First-principles data

## Au2N4TeSe in P1
r²SCAN+D3(BJ) results
volume: 24 Å³/atom

## NbTi5CN5 in No. 156, neutral point defect C(N) (site 5 of 5), 48-atom supercell
r²SCAN results
remark: doubtful: the cells may differ in a second way, such as a distortion that only some of them made, so their differences needn't come from the stated change
mean outward shift of the defect site's first shell of neighbours: -0.014 Å
largest shift of a host atom: 0.111 Å

## intermetallic Ba3Sr3Ca in No. 176, (0001) slab, 3.4-Å-thick slab
vdW-DF-cx results
density of states within about 0.2 eV of the Fermi level: 0.807 states/eV per atom

## BiMnS2Br in No. 12, neutral point defect v(Mn) (next to 4 Br and 2 S), 30-atom supercell
TASK results
remark: not the ground state
net spin moment of the cell: 23 μB
largest spin moment on one atom: 4.503 μB

## SrSiO3 in Pna21, (010) surface, 16.9 Å film
HSE results
electron affinity: 1.2 eV

## L10 CuAu in No. 123
r²SCAN results
lattice constant a: 2.869 Å
lattice constant c: 3.527 Å
measured: a = 2.8, c = 3.67 Å (diffraction)

## Ru5NiAl6 in P4/mmm
r²SCAN results
density of states within about 0.4 eV of the Fermi level: 0.607 states/eV per atom

## intermetallic SrCa3Zn in No. 8, (010) slab, 4.1-Å-thick slab
HSE results
remark: doubtful: it includes the strain energy of another functional's geometry
surface energy: 0.5 J/m2

## chalcopyrite AlAgS2
r²SCAN results
shear modulus (Hill average): 20.51 GPa
Young's modulus (Hill average): 56.13 GPa
elastic constant C11: 92.67 GPa
elastic constant C12: 61.57 GPa
elastic constant C13: 61.84 GPa
elastic constant C33: 83.79 GPa

## Al2SbBi in I-42d, (110) surface, 4.4 Å film
vdW-DF2 results
remark: doubtful: it includes the strain energy of another functional's geometry
surface energy: 0.4 J/m2

## CdSiP2 in I-42d, Cu substituting for Si, 1 in 10
DFT-LDA results
remark: doubtful: the moment doesn't fit the electron count, so bands are partly filled on this k-mesh
net spin moment of the cell: 0.738 μB
largest spin moment on one atom: 0.096 μB

## BaTaSe3 (barium tantalum selenide) in No. 194, (10-10) slab, 12.3-Å-thick slab
vdW-DF-cx results
remark: doubtful: it includes the strain energy of another functional's geometry
surface energy: 0.4 J/m2

## Y6C3Br4Cl2 in P-1
r²SCAN+D3(BJ) results
remark: doubtful
mean electron effective mass: 0.55 m_e

## ZrTiCu2Si4 in P4mm, neutral Si interstitial, 32-atom cell
HSE results
density of states within about 0.4 eV of the Fermi level: 0.172 states/eV per atom

## BaTa2O6 (barium tantalum oxide) in No. 162
r²SCANh results
computed widest gap near the Fermi level: 5.709 eV
computed gap between filled and empty levels: 5.709 eV
measured: BaTa2O6 (orthorhombic): band gap = 4.1 eV

## intermetallic PtIn2 in No. 225
MS0 results
density of states within about 0.4 eV of the Fermi level: 0.372 states/eV per atom